Computed values

- Te2SeO7 (space group #31): HSE06+D3 volume 15.0 Å³/atom
- SrCdSbH (space group #156): r2SCAN+rVV10 volume 23.6 Å³/atom
- NiIr7N16 (space group P1): r2SCAN volume 9.0 Å³/atom
- C40 titanium disilicide: r2SCAN volume 14.0 Å³/atom [observed: TiSi2 (Fddd): volume 14.14 Å³/atom (diffraction)]
- Pr4RuAg (space group F-43m): r2SCAN+rVV10 volume 27.9 Å³/atom
- SrY15Pt16P16 (space group #42): r2SCAN volume 19.2 Å³/atom
- BiMg3V16O36 (space group #1): r2SCAN+U volume 11.8 Å³/atom
- Ta3W (space group #71): revTPSS volume 17.1 Å³/atom
- SrPb2(BO3)2 (space group P-3): r2SCAN+rVV10 volume 16.9 Å³/atom
- tetragonal perovskite strontium hafnate: HSE06 volume 13.7 Å³/atom
- NaAlTe2 (space group #72): r2SCAN volume 29.7 Å³/atom
- Na4ZrSe4 (space group #137): r2SCAN+rVV10 volume 27.0 Å³/atom
- ordered Mg0.25Zn0.75Te (space group #215): r2SCAN+rVV10 volume 29.5 Å³/atom
- PtVO4 (space group I41md): HSE06 volume 10.2 Å³/atom
- PtTe2 (space group P-3m1): r2SCAN+rVV10 volume 25.1 Å³/atom [observed: volume 24.43 Å³/atom (diffraction)]
- inverse spinel magnesium gallate (space group #74): r2SCANh volume 10.0 Å³/atom